First-principles data

Crystal, Symmetry, Functional, Remark, Enthalpy of formation [eV per atom], experiment
InGaAl₃P₅, R3m, r2SCAN+D3(BJ), doubtful: it includes the strain energy of another functional's geometry, -0.59, -
wurtzite BP, -, PBEsol, -, -0.43, "BP (F-43m): formation enthalpy -115.5 kJ/mol (298 K, fluorine combustion calorimetry)"
NiAg₂SnTe₄, I4̄2m, MS0, doubtful: it includes the strain energy of another functional's geometry, -0.10, -
CaAgLaGa, F4̄3m, PBEsol, -, -0.42, -
RbNaTl2Si2, P4mm, r2SCAN, -, 0.19, -
ScIrGa, P-6m2, HSE06, -, -0.94, -
Lu₄SnC₂Sb, P6̄m2, r2SCAN, -, -0.82, -
HfNbAsP, P6̄m2, rVV10, doubtful: it includes the strain energy of another functional's geometry, -0.84, -
K2HfH6, P-62m, WC, -, -0.48, -
InGeSb2, R-3m, LAK, -, 0.16, -
RuZnGa2, P4/mmm, PET-OMAD-S (machine-learned potential), doubtful: it relaxed to a cell whose proportions differ from the given one's by over 8%, -0.13, -
WSTe, C2/m, rev-vdW-DF2, doubtful: it includes the strain energy of another functional's geometry, -0.27, -